Computed values

Task: estimate the PBEsol result for a (110) slab of Sr2OTe (space group Cmcm, No. 63) (12.2 Å film).
Answer: electron affinity χ 2.60 eV

Task: estimate the HSE12 result for the (11-20) surface of Mg2SeTe (space group R3m) (15.3 Å film).
Answer: theoretical lowest direct band-gap energy E_dir 3.273 eV

Task: estimate the PBEsol result for monoclinic ZnAs2.
Answer: enthalpy of formation -0.10 eV/atom
In experiments on ZnAs2 (P21/c), the formation enthalpy is -73.61 kJ/mol, or -0.2543 eV/atom (emf of a molten-salt cell).

Task: estimate the PBEsol result for Rh3Co7 (space group P-6m2, No. 187).
Answer: enthalpy of formation 0.07 eV/atom

Q: What does SevenNet-0 (machine-learned potential) give for a (11-20) slab of FeCo3 (space group R-3m, No. 166) (4.9 Å film)?
A: The surface formation energy is 2.25 J/m^2.

Q: What does r2SCAN give for a (100) slab of SrPdMnGe2 (space group I-4m2, No. 119) (6.4 Å film)?
A: The net magnetic moment μ is 0.73 Bohr magnetons per atom.

Task: estimate the r2SCAN result for a (110) slab of Rh2CuAl (space group Fm-3m, No. 225) (8.3 Å film).
Answer: mean density of states in a window of roughly ±0.2 eV centred on EF 0.828 states/eV per atom

Task: estimate the LDA result for Sb substituting for Sn in ζ-Cu10Sn3 (space group P6_3/m, No. 176) (1 in 6).
Answer: mean density of states in a window of roughly ±0.4 eV centred on EF 0.245 states/eV per atom

Task: estimate the r2SCAN result for Ni3PtAg5 (space group Imm2, No. 44).
Answer: enthalpy of formation 0.15 eV/atom

Task: estimate the PBEsol result for a neutral vacant F site in Rb2CaNiF6 (space group Fm-3m, No. 225) (30-atom cell, from the pure elements).
Answer: energy of formation 4.98 eV

Q: What does HSE06 give for Sr2MoO5 (space group C2/m)?
A: The theoretical largest gap near EF is 4.118 eV and the theoretical HOMO-LUMO energy gap ΔEHL is 4.118 eV.

Task: estimate the SevenNet-0 (machine-learned potential) result for Ru3Ni (space group P-6m2, No. 187).
Answer: cell volume per atom 12.9 Å3/atom

Task: estimate the r2SCAN-L result for Au substituting for Ru in Ru2IrCuAl2 (space group P4/mmm, No. 123) (1 in 8) (remark: doubtful: it includes the strain energy of another functional's geometry).
Answer: substitution energy E_sub -0.17 eV

Task: estimate the r2SCAN+D3(BJ) result for Ta substituting for Hf (next to 3 Se and 3 Te) in Hf3TiSe4Te4 (space group P3m1) (1 in 9).
Answer: lattice constant a 3.777 Å, c 25.90 Å, ⟨d⟩ from the doped site to its 6 NNs 2.715 Å and ΔV/V (per-atom volumes) -1.420 %

Task: estimate the MACE-MPA-0 (machine-learned potential) result for MgCd3Zn2Te6 (space group Cm, No. 8).
Answer: elastic-constant Debye temperature TD 170.5 K

Task: estimate the PBEsol result for a neutral Sn antisite on the Zr site in SnZrCl6 (space group R-3, No. 148) (32-atom cell, from the pure elements).
Answer: energy of formation 4.45 eV

Task: estimate the TM result for Ag substituting for Hg in YHg3 (space group P63/mmc) (1 in 18) (remark: doubtful: it includes the strain energy of another functional's geometry).
Answer: substitution energy E_sub 0.29 eV

Q: What does r2SCAN+rVV10 give for a (10-11) slab of V6Fe7 (space group R-3m, No. 166) (11.8 Å film) (remark: doubtful: it includes the strain energy of another functional's geometry)?
A: The surface formation energy is 2.79 J/m^2.

Task: estimate the r2SCAN result for a (101) slab of RhCu4Al5 (space group P4/m, No. 83) (10.9 Å film).
Answer: nearest-neighbor distance averaged over all atoms 2.480 Å, z_max − z_min of the slab's atomic positions 10.08 Å and shortest interatomic distance 2.410 Å

Q: What does r2SCAN+rVV10 give for Al substituting for O in CaC2-type BaO2 (1 in 32)?
A: The substitution energy E_sub is 4.91 eV.

Q: What does GW (G₀W₀@r2SCAN) give for a (001) slab of CsGaSe2 (space group C2/c, No. 15) (11.3 Å film)?
A: The theoretical energy gap is 4.72 eV.

Q: What does r2SCAN give for a sheet of Hf2SiAsTe2 (space group P-4m2, No. 115) (2 layers)?
A: The theoretical energy gap is 0.00 eV.

Q: What does r2SCAN give for Zn substituting for Al in BaPd2Al (space group R-3m, No. 166) (1 in 8)?
A: The lattice constant a is 4.397 Å, the c is 17.00 Å, the ⟨d⟩ from the doped site to its 6 NNs is 2.605 Å and the ΔV/V (per-atom volumes) is -0.218 %.

Task: estimate the r2SCAN result for SrH4N2 (space group Fddd, No. 70).
Answer: lattice constant a 7.711 Å, unit cell dimension b 7.713 Å and c 11.05 Å

Q: What does HSE06 give for a (010) slab of double perovskite Ca2FeOsO6 (5.5 Å film) (remark: doubtful)?
A: The net magnetic moment μ is 0.20 Bohr magnetons per atom.

Task: estimate the r2SCAN+D3(BJ)-ATM result for Ru substituting for Ti in antiferrodistortive SrTiO3 (1 in 8).
Answer: net spin magnetic moment per cell 2 μB and largest single-site spin moment (m_max) 1.250 μB

Q: What does HSE06 give for a (010) slab of Ir2Rh3 (space group P2_1/m, No. 11) (3.8 Å film) (remark: doubtful: it includes the strain energy of another functional's geometry)?
A: The surface formation energy is 2.89 J/m^2.

Task: estimate the PBEsol result for a (10-10) slab of HfZr2 (space group P6/mmm, No. 191) (17.1 Å film).
Answer: surface formation energy 2.15 J/m^2

Task: estimate the HSE06+D3(BJ) result for AlGa2Se3 (space group P-1, No. 2).
Answer: enthalpy of formation -0.71 eV/atom

Task: estimate the optB88-vdW result for a (001) film of Rh2B (about 8 Å thick).
Answer: theoretical energy gap 0.00 eV

Q: What does optPBE-vdW give for a neutral Yb antisite on the Zn site (site 1 of 3) in YbZn11 (space group I4_1/amd, No. 141) (24-atom cell)?
A: The mean density of states in a window of roughly ±0.4 eV centred on EF is 0.218 states/eV per atom.

Task: estimate the SG4 result for a neutral La vacancy in SrLa2Rh9 (space group R-3m) (36-atom cell).
Answer: mean density of states in a window of roughly ±0.4 eV centred on EF 1.253 states/eV per atom